AgAu$_2$ (Fddd), indium atom occupying a silver lattice site, 1/8 substitution / PBEsol / substitution energy -0.55 eV
Sb$_2$CrS$_6$ (C2/m) / r2SCAN+rVV10 / density of states within about 0.2 eV of the Fermi energy 0.311 states/eV per atom / spin polarization P close to the Fermi level -23.87 % / maximum spin magnetic moment on a single atom 2.760 μB
ordered Sr$_{0.75}$Ca$_{0.25}$Se (Pm$\bar{3}$m), silver atom occupying a strontium lattice site, 1/12 substitution / HSE06 (remark: doubtful: the moment doesn't fit the electron count, so bands are partly filled on this k-mesh) / calculated widest band gap in the vicinity of the Fermi level 2.622 eV / calculated energy gap between occupied and unoccupied states 0.000 eV / net spin magnetic moment per cell 0.524 μB / maximum spin magnetic moment on a single atom 0.081 μB
ordered In$_{0.5}$Ga$_{0.5}$Se (Pmma), mercury atom occupying an indium lattice site, 1/8 substitution / HSE06+D3(BJ) / calculated widest band gap in the vicinity of the Fermi level 0.935 eV / calculated energy gap between occupied and unoccupied states 0.000 eV
MoN (P3m1), Pb substituting for Mo, 1 in 18 / optPBE-vdW / density of states within about 0.4 eV of the Fermi energy 0.541 states/eV per atom
Sc5Co2 (C2/c) / PBEsol (remark: without LO-TO splitting) / top zone-centre optical mode 251 cm^-1
rock-salt HfN (Fm-3m), Zr substituting for Hf, 1 in 27 / r2SCAN+SOC / density of states within about 0.4 eV of the Fermi energy 0.279 states/eV per atom
InPdU (P$\bar{6}$2m) / r2SCAN / density of states within about 0.4 eV of the Fermi energy 1.137 states/eV per atom / spin polarization P close to the Fermi level 53.17 % / maximum spin magnetic moment on a single atom 2.480 μB [lab value: ordered moment = 1.5 μB (for U)]
TaZr$_2$HfSe$_8$ (P2/m), neutral zirconium vacancy defect (site 1 of 2), calculated in a cell of 24 atoms / optB88-vdW / density of states within about 0.4 eV of the Fermi energy 0.579 states/eV per atom
CsTl2NbTe4 (I-42m), (100) surface, 12.3 Å film / optB88-vdW (remark: doubtful: it includes the strain energy of another functional's geometry) / γ$_{surf}$ 0.28 J m-2
AuLaN (P4/nmm), (100) slab, 9.1 Å slab / HSE06 / E$_{vac}$ − E$_F$ 2.92 eV
RuPSe (P2$_1$/c), (010) slab, 5.9 Å slab / rev-vdW-DF2 / ionisation energy 5.08 eV
Ni$_2$Cu$_3$Co$_3$ (P2/m) / SevenNet-l3i5 (machine-learned potential) / bulk modulus B$_0$ 193 GPa
La$_4$Mg$_5$Ca (P4/mmm), (101) slab, 15.4 Å slab / r2SCAN / average distance from each atom to its closest neighbor 3.403 Å / slab thickness d between the centres of the outermost atoms 14.83 Å / shortest nearest-neighbor distance 3.346 Å
Al$_3$Au$_2$NiZrSc$_2$ (Amm2), (010) slab, 18.7 Å slab / optB86b-vdW / E$_{vac}$ − E$_F$ 3.95 eV
VTi$_5$C$_3$ (Cmmm), neutral titanium vacancy defect (site 3 of 4), calculated in a cell of 36 atoms / HSE06 / density of states within about 0.4 eV of the Fermi energy 0.471 states/eV per atom